DFT results

In experiments on Sn4Au (η, PtSn4 type, Aea2), the formation enthalpy is -39.5 kJ/mol. When η-Sn4Au (#68) is calculated with DFT-r2SCAN, the energy of formation is 0.01 eV per atom.
When In3Mg (#123) (Cmmm starting structure) is calculated with DFT-PBE (remark: doubtful), the mean Fermi velocity is 9.137 10⁵ m/s.
When ordered BiSc0.5In1.5N3 (#5) is calculated with rSCAN, the hole mass (harmonic mean over directions) is 0.316 m_e.
When AuBiP2O7 (C2) is calculated with DFT-r2SCAN (remark: doubtful: it includes the strain energy of another functional's geometry), the energy of formation is -1.79 eV per atom.
When LuAlO3 (#156) is calculated with DFT-PBEsol, the energy of formation is -3.23 eV per atom.
When LuScS3 (#167) is calculated with DFT-PBEsol, the volume is 22.7 Å³ per atom.
When Ga3AlP2Sb2 (Amm2) is calculated with PBEsol+D3, the volume is 24.2 Å³ per atom.
When Au2BrI (R3m) is calculated with B3LYP, the calculated band gap is 0.74 eV.
We ran DFT-r2SCAN on In3Ga2ScN6 (#12) (+1% [001] uniaxial strain) and found that its longest distance from Ga to its first shell of neighbours is 2.194 Å and its mean transverse strain is -0.248 %.
When GaBP2 (R3m) (-1% biaxial strain in the (0001) plane) is calculated with DFT-PBE, the energy relative to the unstrained cell is 2.423 meV/atom and the mean in-plane stress, positive in tension is -2.407 GPa.
When a 2D form of W3S4Se2 (in-plane ε_xx = ε_yy = +2.4%) is calculated with DFT-r2SCAN, the mean distance to the nearest neighbour is 2.453 Å, the height between the outermost atoms is 3.235 Å, the shortest distance from W to its first shell of neighbours is 2.414 Å and the longest distance from W to its first shell of neighbours is 2.552 Å.
We ran PBE+D3(BJ)-ATM+SOC on a 2D form of GeSSe (in-plane ε_xx = ε_yy = +2%) (remark: doubtful) and found that its ionization potential is 6.12 eV.
When ordered Hg0.5Zn0.5Se0.5Te0.5 (#156) (biaxially strained by +3% in the (11-20) plane) is calculated with DFT-PBEsol, the calculated band gap is 0.00 eV.
When CoFeB2 (#31) (biaxially strained by +1% in the (001) plane) is calculated with PET-OMat-S (machine-learned potential), the energy relative to the unstrained cell is 2.265 meV/atom and the mean in-plane stress, positive in tension is 4.553 GPa.
When V2Ti5C2N5 (#160) (biaxially strained by +3% in the (0001) plane) is calculated with DFT-PBE, the volume is 9.9 Å³ per atom.
When In2CdGeO6 (#187) (constrained to the ZnIn2GeO6 lattice) is calculated with DFT-r2SCAN, the mean distance to the nearest neighbour is 1.947 Å and the mean distance from the Cd site to its 5 nearest neighbours is 2.109 Å.
We ran PBE+D3(BJ) on a 2D form of ordered Sb2Se1.5Te1.5 (in-plane ε_xx = ε_yy = +3%) (remark: doubtful) and found that its ionization potential is 5.08 eV.
We ran DFT-PBE on K2CoTiO4 (Pmm2) (at 12 GPa) (remark: doubtful) and found that its density of states within about 0.2 eV of the Fermi level is 0.169 states/eV per atom, its spin polarisation near the Fermi level is 0.18 % and its largest spin moment on one atom is 0.231 μB.
As measured, unstrained MoP (P-6m2) has a volume of 14.35 Å³/atom (diffraction). When MoP (P-6m2) (+1% biaxial strain in the (10-10) plane) is calculated with DFT-r2SCAN, the volume is 14.6 Å³ per atom.
When LiSc2Ga2 (P4/mbm) (-2.4% biaxial strain in the (100) plane) is calculated with DFT-PBE, the density of states within about 0.2 eV of the Fermi level is 0.774 states/eV per atom, the energy relative to the unstrained cell is 8.551 meV/atom and the mean in-plane stress, positive in tension is -2.943 GPa.
When Bi2MnFeO6 (P21/c) is calculated with DFT-r2SCAN, the net moment is 0.10 μB per atom.
When WC-type niobium nitride (#187) is calculated with RPBE, the density of states within about 0.2 eV of the Fermi level is 0.114 states/eV per atom.
We ran rev-vdW-DF2 on Ag4NaSb2 (#166) (+3% [1-100] uniaxial strain) and found that its density of states within about 0.2 eV of the Fermi level is 0.312 states/eV per atom, its energy relative to the unstrained cell is 1.947 meV/atom and its uniaxial stress, positive in tension is 0.818 GPa.
We ran PET-OMat-S (machine-learned potential) on ordered inverse spinel magnesium orthotitanate and found that its volume is 11.1 Å³ per atom.